When tetragonal MgRh4Zn2In in P4/mmm, tetragonal is calculated with PBEsol, the electronic DOS in a window of about ±0.4 eV centered on the Fermi energy is 0.569 states/eV per atom. We ran PBEsol on the (11-20) surface plane of 2H-YCuO2 (7.0 Å thick film) and found that its valence band maximum below the vacuum level is 3.94 eV. We ran HSE06 on a C-for-O substitution (CO) in rock-salt nickel(II) oxide (substitution level 1/16) (remark: not the ground state) and found that its computed max. energy gap near EF is 1.596 eV, its total magnetization of the cell is 28 μ_B and its largest local magnetic moment (spin contribution) is 1.742 μ_B. In the lab, undoped NiO (rocksalt (cubic), Fm-3m) shows a band gap of 4.0 eV. We ran LDA on a neutral vacancy on the C sublattice (VC) (site 1 of 3) in monoclinic Sc8C5 in C2/m, monoclinic (26-atom supercell, Sc-rich conditions) (remark: doubtful: it includes the strain energy of another functional's geometry) and found that its ΔEf is -0.58 eV.